zinc-blende HgSe (F-43m) by DFT (LDA) → GH 14.48 GPa, Young's modulus (Voigt–Reuss–Hill average) 40.10 GPa, c11 67.64 GPa, c12 52.93 GPa, c44 22.73 GPa, ν_VRH 0.384 [experiment: shear modulus = 14.8 GPa (isotropic average of measured elastic constants), C11 = 61 GPa (300 K), C12 = 46.4 GPa (ultrasonic), C44 = 22 GPa (single crystal, 298 K), Poisson's ratio = 0.361 (isotropic average of measured elastic constants)]
Mo3C2P (R32, rhombohedral) by PET-OMat-S (machine-learned potential) → GH 145.7 GPa, Young's modulus (Voigt–Reuss–Hill average) 373.0 GPa, c11 421.5 GPa, c12 171.7 GPa, c13 201.4 GPa, c33 595.5 GPa
Sr2MnNiO6 (P4/mmm, tetragonal) by SevenNet-l3i5 (machine-learned potential) → GH 55.12 GPa, Young's modulus (Voigt–Reuss–Hill average) 142.8 GPa, c11 184.3 GPa, c12 88.85 GPa, c13 82.90 GPa, c33 169.0 GPa
InAlSb2 (R3m), on the lattice of GaAlSb2 by DFT (PBE) → GH 23.71 GPa, Young's modulus (Voigt–Reuss–Hill average) 63.42 GPa, c11 101.7 GPa, c12 48.88 GPa, c13 44.08 GPa